Simulation summary

crystal & space group & case & expt. & method & remark & result \\
\hline
Ba2La2NiTe2O12 & R-3 & neutral Ni interstitial, 38-atom cell & - & DFT-r2SCAN & doubtful: the moment doesn't fit the electron count, so bands are partly filled on this k-mesh & theoretical widest band gap in the vicinity of the Fermi level 0.618 eV; theoretical energy separation between the highest filled and lowest empty states 0.000 eV \\
Li2PbGeSe4 & I-42m & neutral Se-on-Pb antisite, 32-atom cell & - & DFT-r2SCAN & - & theoretical widest band gap in the vicinity of the Fermi level 1.399 eV; theoretical energy separation between the highest filled and lowest empty states 1.399 eV \\
In$_2$Ti$_2$O$_7$ & C2/m & point defect P$_{O}$ (2-fold site), 1/21 substitution & - & DFT-r2SCAN & - & theoretical widest band gap in the vicinity of the Fermi level 1.439 eV; theoretical energy separation between the highest filled and lowest empty states 1.439 eV \\
Mg$_2$LaTaN$_4$ & Pmn2$_1$ & point defect As$_{N}$ (site 1 of 3), 1/16 substitution & - & r2SCAN-L & - & theoretical widest band gap in the vicinity of the Fermi level 2.425 eV; theoretical energy separation between the highest filled and lowest empty states 2.425 eV \\
Ca$_2$MgSe$_3$ & Immm & point defect As$_{Se}$ (site 2 of 2), 1/15 substitution & - & GW (G0W0 from r2SCAN) & - & theoretical widest band gap in the vicinity of the Fermi level 2.018 eV; theoretical energy separation between the highest filled and lowest empty states 1.049 eV \\
Sn$_2$BiSb$_3$Te$_8$ & Cm & point defect Sn$_{Te}^{0}$ (site 7 of 8), 42 atoms/cell & - & rVV10 & - & theoretical widest band gap in the vicinity of the Fermi level 0.205 eV; theoretical energy separation between the highest filled and lowest empty states 0.000 eV \\
γ-Ni$_2$SiO$_4$ & - & point defect Hf$_{Ni}$, 1/8 substitution & - & DFT-HSE06 & doubtful & theoretical widest band gap in the vicinity of the Fermi level 1.526 eV \\
tetragonal SrHfO$_3$ & I4/mcm & - & SrHfO3 (cubic perovskite, Pm-3m): band gap = 6.1 eV & DFT-HSE06 & - & theoretical widest band gap in the vicinity of the Fermi level 5.720 eV; theoretical energy separation between the highest filled and lowest empty states 5.720 eV \\
NaCaLuH$_6$ & P-6 & point defect He$_{i}^{0}$, 27 atoms/cell & - & r2SCAN50 & - & theoretical widest band gap in the vicinity of the Fermi level 6.977 eV; theoretical energy separation between the highest filled and lowest empty states 6.977 eV \\
orthorhombic LaYO3 & Pnma & Sr substituting for Y, 1 in 8 & - & DFT-HSE06 & doubtful: the k-mesh, or the interpolation on it, may be too coarse & theoretical widest band gap in the vicinity of the Fermi level 5.990 eV; theoretical energy separation between the highest filled and lowest empty states 0.000 eV \\
MgZrRhAl & F-43m & Hg substituting for Al, 1 in 8 & - & PBEsol+D3(BJ)-ATM & - & theoretical widest band gap in the vicinity of the Fermi level 0.570 eV; theoretical energy separation between the highest filled and lowest empty states 0.000 eV \\
MgAl$_2$O$_4$ & Cmcm & - & - & B1WC & - & theoretical widest band gap in the vicinity of the Fermi level 6.832 eV; theoretical energy separation between the highest filled and lowest empty states 6.832 eV \\
tetragonal LiYF$_4$ & - & point defect Y$_{Li}^{0}$, 24 atoms/cell & undoped LiYF4 (I41/a): optical gap = 10.5 eV (host band transition energy) & GW (G0W0 from r2SCAN) & - & theoretical widest band gap in the vicinity of the Fermi level 6.718 eV; theoretical energy separation between the highest filled and lowest empty states 3.571 eV \\
Ga$_6$P$_4$SbAs & C222 & - & - & evGW0@r2SCAN & - & theoretical widest band gap in the vicinity of the Fermi level 1.517 eV; theoretical energy separation between the highest filled and lowest empty states 1.517 eV \\
GaAl2N3 & P4/nmm & - & GaAl2N3 (alloy, P63mc): band gap = 4.87 eV (film, optical transmittance and reflectance) & evGW@r2SCAN & - & theoretical widest band gap in the vicinity of the Fermi level 4.245 eV; theoretical energy separation between the highest filled and lowest empty states 4.245 eV \\
Cu$_3$NbS$_2$Te$_2$ & Cmm2 & point defect Cu$_{Nb}^{0}$, 32 atoms/cell & - & DFT-HSE06 & - & theoretical widest band gap in the vicinity of the Fermi level 1.193 eV; theoretical energy separation between the highest filled and lowest empty states 0.099 eV \\
LaAuS$_2$ & C2/m & - & - & DFT-HSE06 & - & theoretical widest band gap in the vicinity of the Fermi level 2.524 eV; theoretical energy separation between the highest filled and lowest empty states 2.524 eV \\
Zn$_6$S$_5$Se & Pm & point defect v$_{S}^{0}$ (site 4 of 5), 24 atoms/cell & - & DFT-PBEsol & - & theoretical widest band gap in the vicinity of the Fermi level 1.405 eV; theoretical energy separation between the highest filled and lowest empty states 1.405 eV \\
Li3AlGa2O6 & Cm & - & - & DFT-r2SCAN & - & theoretical widest band gap in the vicinity of the Fermi level 1.769 eV; theoretical energy separation between the highest filled and lowest empty states 1.769 eV \\
IrAlF6 & R-3 & - & - & DFT-HSE06 & - & theoretical widest band gap in the vicinity of the Fermi level 4.460 eV; theoretical energy separation between the highest filled and lowest empty states 4.460 eV \\
Al$_6$PAsSb$_4$ & P1 & point defect Sb$_{As}^{0}$, 48 atoms/cell & - & HSE06+SOC & - & theoretical widest band gap in the vicinity of the Fermi level 1.377 eV; theoretical energy separation between the highest filled and lowest empty states 1.377 eV \\
BeSe & - & point defect As$_{Se}$ in a sheet, 5.56% As substitution & - & vdW-DF-cx & - & theoretical widest band gap in the vicinity of the Fermi level 2.741 eV; theoretical energy separation between the highest filled and lowest empty states 0.000 eV \\
Co$_4$B$_6$O$_{13}$ & I-43m & - & - & HSE12 & not the ground state & theoretical widest band gap in the vicinity of the Fermi level 5.487 eV; theoretical energy separation between the highest filled and lowest empty states 5.487 eV; largest local spin magnetic moment μ$_{spin}$ 2.650 μB \\
ICl & Cm & S substituting for Cl (2-fold site), 1 in 16 & - & HISS & - & theoretical widest band gap in the vicinity of the Fermi level 1.771 eV; theoretical energy separation between the highest filled and lowest empty states 1.743 eV; cell spin magnetic moment 1 μB; largest local spin magnetic moment μ$_{spin}$ 0.529 μB \\